Simulation summary

r2SCAN+rVV10 predicts that BrCl2CrNa [Cc, monoclinic] has a cell volume per atom of 23.0 Å3/atom.
r2SCAN+rVV10 gives sodium chloride (NaCl) a cell volume per atom of 21.6 Å3/atom. Experiment gives NaCl (Fm-3m) a volume of 22.42 Å³/atom (295 K, diffraction).